(110) Zn2GeS4 surface (No. 31)
functional: r2SCAN
ionization potential: 6.5 eV

MnSiF6 (manganese fluorosilicate) (No. 148)
functional: PBEsol+DMFT at 600 K, paramagnetic
largest instantaneous local moment along one axis by DMFT: 4.94 μB
paramagnet's largest lasting local moment along one axis by DMFT: 4.93 μB

Cu2LiO2 (No. 62)
functional: r2SCAN
shear modulus: 48 GPa
Young's modulus: 124 GPa

Ca2Al2O5 (dicalcium aluminate) (No. 46)
functional: diffusion Monte Carlo on cohesion (with LDA's fixed nodes, against r²SCAN)
correction by diffusion Monte Carlo to the cohesive energy: -0.09 eV per atom

Ga3Co3Ge (No. 166)
functional: OFR2
volume: 13 Å³ per atom

SrSiN2 (No. 14)
functional: HSE06
calculated least direct gap: 4.20 eV
expt.: band gap = 4.2 eV (powder, diffuse reflectance)

(213) ZnCuAgGeTe4 surface (No. 82)
functional: r2SCAN
surface energy: 0.4 J/m²

MnCr2O4 (Fd-3m)
functional: derived from the RPA on the spins' coupling (on r²SCAN+U's orbitals)
lead of the best antiparallel order over parallel spins by the RPA: 27 meV per magnetic atom

orthorhombic NbSrO3
functional: r2SCAN
volume: 13 Å³ per atom
expt.: volume = 13.07 Å³/atom (diffraction)

Zr2MgO5 (No. 63)
functional: r2SCAN
volume: 13 Å³ per atom

bixbyite-type ferric oxide
functional: r2SCAN
energy of formation: -1.6 eV per atom
expt.: Fe2O3 (α, R-3c): formation enthalpy = -1.7086 eV/atom (298 K)

V6MgO5F19 (No. 1)
functional: r²SCAN+U
shear modulus: 16 GPa
Young's modulus: 39 GPa

Cs3SbH2 (P-1)
functional: r2SCAN
volume: 38 Å³ per atom

Na3Ca3AlAs4 (P63mc)
functional: HSE06
calculated least direct gap: 1.59 eV

orthorhombic Sr2Si (Pnma)
functional: r2SCAN
volume: 33 Å³ per atom
expt.: volume = 33.35 Å³/atom (diffraction)

TmMn4Si2 (Cmmm)
functional: r2SCAN
shear modulus: 81 GPa
Young's modulus: 193 GPa

CaMg2N2 (calcium magnesium nitride) (No. 164)
functional: diffusion Monte Carlo on cohesion (with LDA's fixed nodes, against r²SCAN)
correction by diffusion Monte Carlo to the cohesive energy: -0.14 eV per atom

CdAg2SiTe3Se (No. 1)
functional: r2SCAN
density: 5.65 g/cm³
energy above competing phases: 28 meV/atom
cohesive energy: 2.88 eV/atom

LiGeBO4 (I-4)
functional: HSE06
calculated least direct gap: 7.06 eV

(100) InAgI4 surface (No. 13)
functional: r²SCAN+rVV10
surface energy: 0.2 J/m²

SrBaSiO4 (No. 11)
functional: r²SCAN+rVV10
energy of formation: -3.3 eV per atom

Pt2Rh7 (No. 162)
functional: r2SCAN
volume: 14 Å³ per atom

Ta2TeS2 (P21/m)
functional: r2SCAN
net moment: 0.0 μB per atom

Sr(OH)F (P21/m)
functional: r2SCAN
energy of formation: -2.8 eV per atom

Al3Y12O5 (No. 230)
functional: r2SCAN
remark: the magnetic order is undecided
net moment: 0.1 μB per atom

(170) In2RhNd surface (No. 63)
functional: PBEsol
work function: 3.6 eV

Ga3Ta5 (No. 140)
functional: r2SCAN
volume: 17 Å³ per atom

zincochromite (zinc chromite)
functional: HSE06
calculated band gap: 4.6 eV

TiCuGe (Pnma)
functional: r2SCAN
shear modulus: 65 GPa
Young's modulus: 169 GPa

Fe16Ta6Ge7 (No. 225)
functional: r2SCAN
bulk modulus: 172 GPa

rock-salt ScBi (Fm-3m)
functional: r²SCAN+rVV10
energy of formation: -0.9 eV per atom

Mg2MnF6 (P-31m), start: HSE06
functional: DFT (HSE06)
band gap of the HSE06 run from which G0W0 starts: 6.14 eV